{"compound": "SnHfS2Se2", "system": "two-dimensional (2D) nanosheet", "method": "PBEsol", "⟨d_NN⟩ [Å]": 2.564, "thickness between the outermost atoms [Å]": 3.083, "cell parameter a [Å]": 3.651, "unit-cell edge length b [Å]": 6.512, "⟨d_NN⟩ (Sn site, 6-fold coordination) [Å]": 2.655}
{"compound": "InPdY", "space_group": "F-43m, No. 216", "method": "PET-MAD-S 1.6 (machine-learned potential)", "enthalpy of formation [eV/atom]": -0.76}
{"compound": "Ni2CoRuSi8", "space_group": "R-3m, No. 166", "system": "(11-20) biaxial strain, ε = +3.6%", "method": "MACE-MPA-0 (machine-learned potential)", "total energy per atom referenced to zero strain [meV/atom]": 19.57, "mean biaxial stress (tension positive) [GPa]": 6.064}
{"compound": "B2 AlRh", "method": "r2SCAN", "bulk modulus [GPa]": 217}
{"compound": "W2S3Se", "space_group": "P3m1, No. 156", "system": "pressurized to 1.5 GPa", "method": "GFN1-xTB (tight binding)", "mean atomic volume [Å³ per atom]": 17.0}
{"compound": "In6P5As", "space_group": "P3m1, No. 156", "method": "MACE-MPA-0 (machine-learned potential)", "remark": "without LO-TO splitting", "highest optical phonon frequency at Γ [cm⁻¹]": 325}
{"compound": "GaSbSeTe2", "system": "sheet", "method": "PBE+D3(BJ)", "remark": "doubtful", "ionization potential [eV]": 4.67}
{"compound": "SnTiS4", "system": "two-dimensional (2D) nanosheet", "method": "PBE", "EA [eV]": 6.33}
{"compound": "K4NCl", "space_group": "P-6m2, No. 187", "method": "vdW-DF", "remark": "doubtful", "density of states N(E) averaged over approximately E_F ± 0.2 eV [states/eV per atom]": 0.155}
{"compound": "InGaN2", "space_group": "Cm, No. 8", "method": "PET-MAD-S 1.6 (machine-learned potential)", "ΔE vs. P3m1 order [meV/atom]": -20.54}
{"compound": "HfVO4", "space_group": "P-421m", "method": "PBEsol", "cell parameter a [Å]": 4.683, "lattice parameter c [Å]": 6.091, "crystallographic density D_x [g/cm3]": 7.294, "⟨d_NN⟩ [Å]": 1.942, "smallest first-neighbour distance of hafnium [Å]": 2.051, "longest Hf bond length in the first coordination shell [Å]": 2.110}
{"compound": "PtHgO2", "space_group": "R-3m, No. 166", "method": "PBE", "enthalpy of formation [eV/atom]": -0.02}
{"compound": "AlN", "space_group": "P6_3/mmc, No. 194", "method": "r2SCAN+rVV10", "calculated direct gap E_g,dir [eV]": 3.082, "expt.": "AlN (F-43m): smallest direct gap 5.93 eV (film, spectroscopic ellipsometry)"}
{"compound": "AlGaAsSb", "space_group": "Pmm2, No. 25", "method": "PBEsol", "enthalpy of formation [eV/atom]": -0.21}
{"compound": "In4TeSeS2", "space_group": "P3m1, No. 156", "method": "SevenNet-l3i5+D3(BJ) (machine-learned potential)", "lowest Γ-point phonon frequency excluding acoustic modes (imaginary reported as negative) [cm⁻¹]": 17.87}
{"compound": "TaNb2VC4", "space_group": "R3m, No. 160", "method": "MACE-MPA-0 (machine-learned potential)", "enthalpy of formation [eV/atom]": -0.51}
{"compound": "HgCd2STe2", "space_group": "Imm2, No. 44", "method": "LDA", "mean atomic volume [Å³ per atom]": 30.4}
{"compound": "InPS4", "space_group": "I-4, No. 82", "method": "PBE", "hole conductivity effective mass (directional harmonic mean) [m_0]": 0.936}
{"compound": "Sr2TiSnO6", "space_group": "P4/m", "system": "-2.25% biaxial strain in the (110) plane, other dimensions held", "method": "PBE", "average electron effective mass [m_0]": 0.49}
{"compound": "B2AsN", "space_group": "P-4m2", "method": "PBEsol", "calculated band gap [eV]": 0.00}
{"compound": "K2N2O3S3", "space_group": "Pm", "method": "SCAN", "remark": "doubtful: it includes the strain energy of another functional's geometry", "enthalpy of formation [eV/atom]": -0.51}
{"compound": "SnTi2BaS6", "space_group": "P4/mmm, No. 123", "system": "pressurized to 1 GPa", "method": "PBE", "remark": "doubtful", "density of states N(E) averaged over approximately E_F ± 0.2 eV [states/eV per atom]": 0.248}
{"compound": "SnSi2", "space_group": "P3m1, No. 156", "system": "(0001) biaxial strain, ε = -1.2%", "method": "PBE", "density of states N(E) averaged over approximately E_F ± 0.4 eV [states/eV per atom]": 0.179, "mean biaxial stress (tension positive) [GPa]": -1.701}
{"compound": "WGa3In3O12", "space_group": "R3, No. 146", "method": "HSE06@PBE", "calculated band gap [eV]": 3.75}